Calculated properties

According to GGA-PBEsol, LiMnSeTe (Cm, No. 8) (uniaxial strain ∥ [100]: +1.5%) has an a-axis lattice constant of 7.881 angstrom, a b lattice parameter of 3.299 angstrom, a unit-cell edge length c of 8.104 angstrom, a volumetric mass density of 4.614 g/cc, an average distance from each atom to its closest neighbor of 2.509 angstrom and a distance from selenium to the closest atom in its first coordination shell of 2.441 angstrom.
At the PBE+U level, Cd2Eu5Zn3 (P4/mmm, No. 123) shows an a-axis lattice constant of 3.894 angstrom and a unit-cell edge length c of 19.62 angstrom.
At the PBE+D3(BJ) level, O3S3W2 (Cmm2, No. 35) (uniaxial strain ∥ [010]: -1%) shows an a-axis lattice constant of 7.148 angstrom, a b lattice parameter of 8.992 angstrom, a unit-cell edge length c of 5.677 angstrom, a volumetric mass density of 4.659 g/cc, an average distance from each atom to its closest neighbor of 1.984 angstrom and a distance from tungsten to the closest atom in its first coordination shell of 1.711 angstrom.
According to GGA-PBEsol, Ge2LaMn2 (I4/mmm, No. 139) (non-spin-polarized) has an a-axis lattice constant of 4.029 angstrom, a unit-cell edge length c of 10.51 angstrom, a volumetric mass density of 7.671 g/cc and an average distance from each atom to its closest neighbor of 2.524 angstrom. Experimentally, Ge2LaMn2 (I4/mmm) has a = 4.204, c = 10.996 Å.